Computed values

| crystal | symmetry | system | method | remark | result | experiment |
|---|---|---|---|---|---|---|
| GaOF | P41212 | - | derived from G0W0 from r2SCAN | - | computed lowest direct QP bandgap (G0W0, before subtracting the exciton binding energy) 5.95 eV | - |
| alpha-MnMoO4 | C2/m | - | r2SCANh | - | E_f -2.16 eV/atom | formation enthalpy = -284.8 kcal/mol (298 K, solution calorimetry) |
| Fe5B2 | Cmmm | - | revTPSS | - | magnetization M 1.52 μB/atom | - |
| BaCaPb | Pnma | - | rev-vdW-DF2 | - | atomic volume 38.1 Å³/atom | - |
| chalcopyrite CdSiAs2 | I-42d | (103) surface | DFT-r2SCAN | - | surface formation energy 0.76 J m-2 | - |
| LiBeAsO4 | R3 | - | DFT-r2SCAN | - | bulk modulus B0 100 GPa | - |
| tetragonal YPO4 | - | - | DFT-r2SCAN | - | magnetization M 0.00 μB/atom | - |
| ReO3-type ScF3 (100) surface | - | - | r2SCAN+rVV10 | - | valence band maximum below the vacuum level 10.02 eV | - |
| Al5Sb3Te3 | Pmm2 | - | diffusion Monte Carlo on cohesion (with LDA's fixed nodes, against r2SCAN+rVV10) | - | diffusion Monte Carlo correction to the cohesive energy -0.08 eV/atom | - |
| V4Mo3Al | R3m | - | DFT-r2SCAN | - | computed VBM–CBM gap 0.00 eV | - |
| olivine-type CaMnSiO4 | - | - | r2SCAN+U | - | calculated density 3.47 g/cm³ | density = 3.441 g/cm³ (olivine, 298 K, X-ray diffraction) |
| Mn3InC | Pm-3m | - | DFT-r2SCAN | the magnetic order is undecided | magnetization M 0.00 μB/atom | - |
| Zr2RuAl3 (21-30) surface | P63/mmc | - | DFT-r2SCAN | - | work function φ 3.91 eV | - |
| Ti8CN7 | Fm-3m | - | DFT-r2SCAN | - | magnetization M 0.00 μB/atom | - |
| anti-ThCr2Si2-type La2BiO2 | - | - | DFT-r2SCAN | - | magnetization M 0.00 μB/atom | - |
| Al2VO5 (11-2) surface | C2/c | - | DFT-r2SCAN | - | surface formation energy 1.28 J m-2 | - |
| YNiBC | P4/nmm | - | DFT-PBEsol | - | shear modulus 95 GPa; Young's modulus E 240 GPa | - |
| CdGaAlSe4 | I-4 | - | r2SCAN+rVV10 | - | bulk modulus B0 41 GPa | - |
| inverse trirutile V2WO6 | - | - | DFT-r2SCAN | - | calculated density 6.69 g/cm³; formation energy ΔEcp relative to the most competing phases -20 meV/atom; cohesive energy 6.36 eV/atom | density = 6560 kg/m³, or 6.56 g/cm³ |
| MgTi4Co5 | R-3m | - | DFT-PBEsol | - | magnetization M 0.27 μB/atom | - |
| BaDy2NiO5 | Immm | - | r2SCAN+U | - | atomic volume 13.7 Å³/atom | volume = 13.75 Å³/atom (diffraction) |
| SmCrTeO6 | P-31c | - | r2SCAN+U | - | atomic volume 12.7 Å³/atom | - |
| NaGeSbTe3 | P3m1 | - | DFT-HSE06 | - | computed min. direct gap 1.36 eV | - |
| kesterite Ag2ZnSnTe4 (101) surface | - | - | r2SCAN+rVV10 | - | surface formation energy 0.40 J m-2 | - |